Computed values

At the SG4 level, substitutional Sr on the La site (Sr_La) in La₂CuAl₆Si₄ (space group #166) (site fraction 1/8) shows a density of electronic states g(E) within roughly 0.4 eV on either side of the Fermi level of 0.288 states/eV per atom.
As measured, Zr2Ni7 (C2/m) has a formation enthalpy of -413.4 kJ/mol (powder, calorimetry). According to BEEF-vdW, Zr₂Ni₇ (space group #12) (remark: doubtful: it includes the strain energy of another functional's geometry) has a heat of formation of -0.42 eV/atom.
According to DFT (PBEsol), the MgLu₂TiO₆(112̄0) surface (space group #148) (5.4-Å-thick slab) has an ionisation energy of 6.23 eV.
According to HSE06 hybrid DFT, the HfNi₆Ge₆(101̄1) surface (space group #191) (11.4-Å-thick slab) has a theoretical bandgap of 0.00 eV.
According to HSE06 hybrid DFT, the (10-10) surface of SrZnO2 (space group P3121) (11.4 Å film) has an ionisation energy of 5.28 eV.
According to r2SCAN meta-GGA, Ga₂TeSe₄ (space group #87) has a theoretical bandgap of 1.75 eV.
According to rev-vdW-DF2, the (001) surface of Ba2Ag2S2Se (space group C2/m) (17.8 Å film) has an ionisation energy of 4.55 eV.
At the HSE06 hybrid DFT level, the Y₃ScAg₂(110) surface (space group #123) (5.0-Å-thick slab) shows a work function of 2.98 eV.
At the SCAN+rVV10 level, a neutral Ga-on-As antisite (Ga_As) (site 3 of 5) in In₂Ga₄As₅Sb (space group #6) (48-atom host supercell) shows a theoretical E_LUMO − E_HOMO of 0.000 eV.
At the r2SCAN meta-GGA level, substitutional Pb on the Ti site (Pb_Ti) (site 2 of 3) in HfTi₃C₃N (space group #160) (8.33% Pb doping) shows an a-axis lattice constant of 3.143 Å, a cell length c of 30.61 Å, a mean dopant–neighbour distance over the 6 closest atoms of 2.326 Å and a volume change per atom of 3.027 %.
At the PBEsol+U level, half-Heusler ErAuSn shows a magnetic moment per atom of 1.01 μB per atom.
At the vdW-DF-cx level, MnAuO3 (space group P21/m) (remark: not the ground state; doubtful: the moment doesn't fit the electron count, so bands are partly filled on this k-mesh) shows a largest on-site spin moment of 3.538 μB.
At the DFT (PBEsol) level, the UPAs(100) surface (space group #129) (9.5-Å-thick slab) shows an E_surf of 1.64 J/m^2.
At the r2SCAN meta-GGA level, Ti₇AgC₈ (space group #123) (distant pair) shows a density of electronic states g(E) within roughly 0.4 eV on either side of the Fermi level of 0.215 states/eV per atom and an E_int of the pair (< 0 for attraction) of -0.281 eV.
According to r2SCAN meta-GGA, the (0001) surface of Rh3Al4 (space group R-3m) (13.4 Å film) has a work function of 4.50 eV.
According to r2SCAN meta-GGA, the LaPd₂Ga(101̄0) surface (space group #194) (11.4-Å-thick slab) has a mean NN distance of 2.692 Å, a vertical distance between the film's topmost and bottommost nuclei of 9.952 Å and a closest atom–atom distance of 2.556 Å.